When wurtzite AlN doped with 16.7% Sc on the cation sites (stress-free, one quasi-random Al40Sc8N48 cell, single domain) is calculated with hybrid DFT (HSE06), the d33 piezoelectric coefficient is 10.7 pm/V, the d31 piezoelectric coefficient is -4.1 pm/V, the d15 piezoelectric coefficient is -2.5 pm/V and the d$_{33}$,f of a substrate-clamped film along the c axis is 7.11 pm/V. We ran r²SCAN+rVV10 on hexafluoroacetylacetone (enol) adsorbed on bare rutile SnO2(110) (coverage 0.78 per nm², intact) (remark: not checked against measurements; depends on the slab's thickness; at best metastable, as a reacted form is lower in r2SCAN+rVV10) and found that its binding energy to the surface (negative if bound) is -2.49 eV. When the gas-phase reaction SiH3Cl → SiHCl + H2 is calculated with transition-state theory on PBE0-D3(BJ) with Lindemann falloff (remark: the same calculation in ωB97M-V missed its lab check on main-group rates), the log10 of the pressure-dependent rate constant in s⁻¹ at 300 °C and 100 Pa of N$_{2}$ is -10.2. When the product complex (PC) for the silylation IrCl3(g) + Si2H6(g) → Ir(SiH3)Cl2(g) + SiH3Cl(g) (triplet) is calculated with ωB97X-D3(BJ), the Si-Cl internuclear distance for the bond formed in going from reactants to products is 2.06 Å and the Mayer bond order of the new Si–Cl bond made by the reaction is 1.11. We ran rev-vdW-DF2 on the reaction SiFCH3* → SiCH3* + F* on Si-terminated hexagonal MoSi2(10-11) (remark: not checked against measurements) and found that its ΔE of reaction with adsorbates at infinite separation is -0.13 eV. We ran r²SCAN+rVV10 on an unsupported 6-cation-layer HfO$_{2}$ (001) slab cleaved from the monoclinic P21/c phase (with 2 × (O added as a peroxide) on each face per 26 Å² cell) (remark: not checked against measurements; the k-mesh can miss a band edge) and found that its bulk-referenced electron affinity (average of the two surfaces) is 4.34 eV. When hexagonal wurtzite Al$_{0.67}$Sc$_{0.33}$N with a cation-site Ti fraction of 4.17% and an anion-site C fraction of 4.17% (stress-free, one quasi-random Al30Sc16Ti2C2N46 cell) is calculated with hybrid DFT (HSE06), the c-axis longitudinal speed of sound under open-circuit conditions is 8.66 km/s. We ran ωB97M-V//ωB97X-D3(BJ) on the gas-phase dissociation BCl2(NHMe)⁻ → BCl(NHMe)⁻ + Cl (remark: not checked against measurements; the ion is at best metastable; a dipole-bound anion wouldn't show in this basis) and found that its ΔE of dissociation at 0 K is 3.78 eV. We ran DFT (r2SCAN) on the H$_{2}$ interstitial in amorphous Ga-Zn oxide with a cation ratio of Ga:Zn = 2:1 (mean over sites beside voids, Fermi level at the conduction band minimum, against H2 gas) (remark: a learned potential made the glass; not checked against measurements) and found that its formation energy of intact H$_{2}$ in charge state 0 is 0.04 eV. We ran DFT (r2SCAN) on interstitial B ($\mathrm{B_{i}}$) diffusion in titanium aluminum carbide Ti$_{2}$AlC [P6$_{3}$/mmc, no. 194] (at the highest saddle for diffusion within the (001) plane, B next to 3 Al and 2 Ti, host Al displaced off the lattice sites) and found that its Bader charge on B is -2.12 e and its volume of the B atom's Bader basin is 20.5 Å³. We ran r²SCAN with semicore states on a Ga atom (bonded to 5 O at 1.81 to 2.13 Å) in a-InGaZnO (In:Ga:Zn = 2:1:2) (defect-free, quenched sample 2) (remark: such values missed their lab check; a learned potential made the glass) and found that its ⁷¹Ga QCC (C_Q) is 25.8 MHz. When the gas-phase dissociative ionization e⁻ + nBuSH → nPr⁺ (rearranged) + CH2SH + 2 e⁻ (parent molecule: 1-butanethiol) is calculated with B2GP-PLYP-D3(BJ)//ωB97X-D3(BJ) (remark: not checked against measurements), the thermodynamic threshold (T = 0 K) is 10.60 eV. We ran B2GP-PLYP-D3(BJ)//ωB97X-D3(BJ) on the gas-phase ion-pair formation e⁻ + HfCl3(StBu) → HfCl3⁻ + StBu⁺ (rearranged) + e⁻ (remark: not checked against measurements) and found that its thermodynamic threshold (T = 0 K) is 9.11 eV. We ran DFT (r2SCAN) on an O atom (bonded to 3 In and 1 Ga; 3.05 Å from the defect) at an O vacancy (charge +2; the missing O was bonded to 1 In, 1 Ga and 1 Zn; nearest metals Zn at 2.2 Å, Ga at 2.5 Å, In at 2.7 Å, Ga at 3.2 Å and In at 3.4 Å) in a-InGaZnO$_{4}$ model prepared by cooling at 3 K/ps (remark: not checked against measurements; a learned potential made the glass; without the cell's charged background, about 0.2 eV higher per unit of positive charge; with the core hole its sign may differ) and found that its initial-state ΔBE(O 1s) vs. the O mean in the defect-free film is 0.43 eV and its ΔE$_{B}$(O 1s, initial state) with respect to the same site in the defect-free cell is 0.13 eV. When the OH⁻ + Ge(OH)$_{2}$ fragmentation channel in DEA to gaseous Ge(OH)$_{3}$ is calculated with ωB97M-V//ωB97X-D3(BJ) (remark: not checked against measurements), the thermodynamic threshold (T = 0 K) is 0.29 eV. When a single Rh adatom at an Mn-substituted A-type step of Rh(111), with every second edge atom replaced by Mn is calculated with transition-state theory on r²SCAN+rVV10 with PBEsol's prefactor (remark: this method missed its lab check on barriers; the adatom is metastable, as it's lower once it enters or rearranges the surface; the added element's arrangement is assumed), the single-path rate of terrace migration by hopping at 25 °C is 4.6e+08 s⁻¹, the single-path rate of terrace migration by hopping at 100 °C is 2.5e+09 s⁻¹, the single-path rate of terrace migration by hopping at 250 °C is 1.7e+10 s⁻¹ and the single-path rate of terrace migration by hopping at 400 °C is 5.1e+10 s⁻¹. When wurtzite-type AlN ((0001) film at +2% biaxial strain, uniform polarization reversal through the layered hexagonal structure) is calculated with DFT (LDA) (remark: not checked against measurements), the polarization switching barrier is 252.0 meV per formula unit. When an O atom (in C9H17N2O3Zr; bonded to 2 O) of the adsorbed product of the step O-Zr(C5H5)(NMe2)2* + O3 → O-Zr(C5H5)(NMe2)(NMeCH2-OOOH)* (earlier: ZrCp(NMe2)3 binds at O-H and loses NMe2 as HNMe2) on hydroxylated α-cristobalite SiO$_{2}$(101) (single silanols, 4.9 OH/nm²) (coverage 0.61 per nm²) is calculated with PBEsol ΔSCF on r²SCAN+rVV10 geometries (remark: not checked against measurements; the product may have lower forms; less sure, as electrons probably drifted into a level that the hole pulls down), the core-level O 1s binding-energy shift (relative to O bonded to 2 O in gaseous O3) is -6.82 eV. We ran scalar-relativistic PBE0 on a two-atom system of uncharged C and Pd in free space (lowest electronic state found, head-on collision, by centre-of-mass energy) (remark: not checked against measurements) and found that its internuclear separation at closest approach for E = 1000 eV is 0.4085 Å and its internuclear separation at closest approach for E = 3000 eV is 0.2636 Å. We ran rev-vdW-DF2 on an ordered monolayer of the thiol C6H6S (R-SH → RS* + H*, R = phenyl, H* on a surface anion) on clean (111) facet of Cu$_{2}$O (remark: not checked against measurements; a non-stoichiometric surface may be more stable; a small difference, which magnifies errors; at one density or more, the molecules pull a cation off the surface, and may etch it; at one density or more, includes a rearrangement of the surface) and found that its ΔE per added molecule (3.23 → 4.84 molecules/nm², ΔE < 0 favorable) is -1.5 eV. We ran DFT (r2SCAN) on intermetallic SrHgPb [P6$_{3}$mc, no. 186] and found that its a-axis lattice constant is 5.051 Å and its c-axis lattice parameter is 8.290 Å. Measurements on it find a = 4.995, c = 8.172 Å (cell quoted from ICSD entry 602710). When the gas-phase reaction Li(OiPr) → Li(OH) + propene is calculated with CCSD(T)//PBE0-D3(BJ) (remark: not checked against measurements), the ΔH‡_298K for a single step is 243.5 kJ/mol. When the gas-phase dissociation HfCl3(NEtMe) → HfCl3 + NEtMe is calculated with ωB97M-V//ωB97X-D3(BJ) (remark: not checked against measurements), the bond dissociation energy (BDE) at 0 K is 4.22 eV. When a freestanding rutile-type TiO$_{2}$ (P42/mnm) nanosheet with (101) faces and a thickness of 6 cation layers (2×1 cell, with 2 HCl taken up on each face per 50 Å² cell) is calculated with r²SCAN+rVV10 (remark: not checked against measurements), the surface energy σ (mean of both faces, relative to the crystal and free HCl at 0 K) is 0.4 J/m^2 and the adsorption energy per HCl relative to the bare film (negative if favorable) is -1.731 eV. When an O vacancy with added H near the interface of amorphous HfO2 on amorphous In3GaZn2O8 (0.0 Å into the amorphous HfO2 from interface 2) is calculated with hybrid DFT (HSE06) (remark: one site in one model; shallow levels aren't counted; the passivant doesn't stay bonded at the defect; includes a wider rearrangement of the stack), the Fermi-level-independent charge state in the band gap of amorphous In$_{3}$GaZn$_{2}$O$_{8}$ is 3 e. When the reaction N-H* + Si(nBu)(OH)3 → N-Si(nBu)(OH)2* + H2O (Si(nBu)(OH)3 = butyltrihydroxysilane) on amorphous Si3N4 with 4.3 NH2 and 4.3 NH per nm² (1.16 nm² cell, gas at 10 Pa) is calculated with transition-state theory on optB88-vdW//r²SCAN+rVV10 (remark: r2SCAN+rVV10 missed its lab check on sticking probabilities; its edge-sharing tetrahedra may be unusually reactive; one patch of a glass that a learned potential made; the slab has a lower form; with estimated vibrations), the lg(r$_{net}$ / s⁻¹) per site, competing pathways excluded, T = 150 °C is -6.3, the lg(r$_{net}$ / s⁻¹) per site, competing pathways excluded, T = 250 °C is -4.7, the lg(r$_{net}$ / s⁻¹) per site, competing pathways excluded, T = 350 °C is -4.5 and the lg(r$_{net}$ / s⁻¹) per site, competing pathways excluded, T = 450 °C is -4.4. We ran r²SCAN + spin-orbit coupling + Boltzmann transport with a constant relaxation time on Heusler Ni$_{2}$VGa (r2SCAN structure) (remark: the same calculation in r2SCAN missed its lab check on Hall coefficients for a constant mean free path; the lattice has imaginary phonons at 295 K in one or more functionals) and found that its ordinary low-field Hall coefficient R$_{H}$ at 295 K (negative for electrons) is 1.36 ×10⁻¹⁰ m³/C. We ran DFT-PBEsol on intermetallic YNiIn [P$\bar{6}$2m, no. 189] (r2SCAN structure) and found that its specific Sharvin conductance, (0001) plane is 0.626 ×10¹⁵ S/m², its specific Sharvin conductance, (10$\bar{1}$0) plane is 0.405 ×10¹⁵ S/m², its specific Sharvin conductance, (11$\bar{2}$0) plane is 0.407 ×10¹⁵ S/m² and its specific Sharvin conductance, (10$\bar{1}$1) plane is 0.635 ×10¹⁵ S/m². When the reaction Ge2H6(g) → GeH3* + GeH3* (dissociative adsorption; the two halves go to facing atoms of two dimer rows) at whichever two nearby dimer atoms give the lowest path (bare Ge and bare Ge) on silicon (001) with a three-layer germanium overlayer and a clean (2×1) surface (2.36 nm² cell) is calculated with r²SCAN+rVV10 (remark: this method missed its lab check on barriers), the activation energy from the adsorbed state is 0.62 eV, the ΔE$_{TS}$ with reactants at infinite separation as reference is 0.03 eV, the backward reaction barrier is 1.48 eV and the energetic span of the reaction path (largest rise from any state to a later one) is 0.62 eV. When a 6-layer stack of BN in Ab Bc Ca Ab Bc Ca stacking (sites lettered from the bottom, anions in capitals) is calculated with r²SCAN+rVV10 (remark: not checked against measurements), the VBM energy at K with the top-side vacuum level set to zero is -5.480 eV, the fraction of the VBM state localized on layer 1 from the bottom is 100 %, the fraction of the VBM state localized on layer 2 from the bottom is 0.00 %, the fraction of the VBM state localized on layer 3 from the bottom is 0.00 %, the fraction of the VBM state localized on layer 4 from the bottom is 0.00 % and the fraction of the VBM state localized on layer 5 from the bottom is 0.00 %. We ran RPBE ΔSCF on r²SCAN+rVV10 geometries on an N atom (bonded to 2 C and Zr; one of 2 alike) of intact adsorbed ZrCp(NMe2)3 on (2×2)-O_hcp/Ru(0001) at θ_O = 0.25 (coverage 0.99 per nm²) (remark: its lab check passed, but had no case like this; the hole is probably overscreened in this small cell) and found that its N 1s core-electron binding energy (CEBE) from E$_{F}$ on a scale anchored to one measured line is 397.67 eV. When the exchange equilibrium [SnCl$_{2}$(OH)$_{4}$]^2- + Cl^- + H^+ <=> [SnCl$_{3}$(OH)$_{3}$]^2- + H$_{2}$O in aqueous medium is calculated with r²SCAN-D4/SMD//B3LYP-D4 with no outer waters and a literature proton hydration energy (remark: not checked against measurements, and ωB97M-V/SMD's mean absolute error on binding constants is 8.1 log units), the log10 equilibrium constant (25 °C) is 12.0.